DFT (r2SCAN) run on monoclinic As₂N₂Nb₃Ta in Cm, 3 GPa finished: V/N = 13.9 Å³/atom
DFT (r2SCAN) run on trigonal Co₂Mo₃NiSi₃ in P3m1, +1% axial strain in the [11̄00] direction finished: cell length a = 3.818 Å, unit-cell parameter c = 10.17 Å, ρ_calc = 7.154 g/cm3, mean nearest-neighbor separation = 2.340 Å, shortest Si–neighbor distance in the first coordination shell = 2.257 Å, maximum distance from Si to its first-shell neighbors = 2.839 Å
DFT (r2SCAN) run on orthorhombic HfNO₂Y in I2₁2₁2₁, 10 GPa finished: calculated Eg = 2.99 eV
rSCAN run on orthorhombic InSb (indium antimonide) in Pmna finished: DOS near EF (about ±0.4 eV) = 0.497 states/eV per atom
BLYP run on orthorhombic C₂CrLa in Amm2 (remark: doubtful: it includes the strain energy of another functional's geometry) finished: E_form = -0.21 eV atom⁻¹
PET-OMat-S (machine-learned potential) run on hexagonal C₂MgZr₃ in P6₃/mmc finished: G_VRH = 57.35 GPa, aggregate Young's modulus Y (VRH) = 145.2 GPa, elastic stiffness coefficient c11 = 241.5 GPa, elastic stiffness coefficient c12 = 67.89 GPa, elastic stiffness coefficient c13 = 40.47 GPa, elastic stiffness coefficient c33 = 169.8 GPa
rVV10 run on C10H8Br2Cl2N2Pt in P-1, at 2 GPa finished: V/N = 11.7 Å³/atom [experimental value: C10H8Br2Cl2N2Pt (P-1) at ambient pressure: volume = 13.07 Å³/atom (150 K, diffraction)]
DFT-PBEsol run on monoclinic Al₂AsGa₂N₂P in Cm finished: V/N = 15.5 Å³/atom
PET-MAD-S 1.6 (machine-learned potential) run on orthorhombic AlGaSb₅Tl₃ in Imm2 finished: minimum optical phonon frequency ω_min at the Γ point (imaginary modes negative) = 19.13 1/cm
DFT (r2SCAN) run on monoclinic Co₂Nb₃Si₄W in C2 finished: V/N = 13.7 Å³/atom
DFT-PBEsol run on monoclinic Ag₂AuIn₄ in C2/m finished: minimum optical phonon frequency ω_min at the Γ point (imaginary modes negative) = 48.43 1/cm
DFT (r2SCAN) run on hexagonal Al₃Pt₂ in P6₃/mmc, 6 GPa finished: calculated Eg = 0.00 eV
DFT (LDA) run on tetragonal Cl₄Li₂Mn in I4̄2m, +2.4% equibiaxial strain in (001) finished: V/N = 21.6 Å³/atom
LAK run on cubic Be₄FeSn in F4̄3m finished: V/N = 10.1 Å³/atom
MS-PBEl run on trigonal Au₄Cd₃Sr in P3m1 finished: E_form = -0.31 eV atom⁻¹
DFT-PBEsol run on tetragonal ordered Sn₀.₅Ge₀.₅P in I4̄2d finished: V/N = 21.6 Å³/atom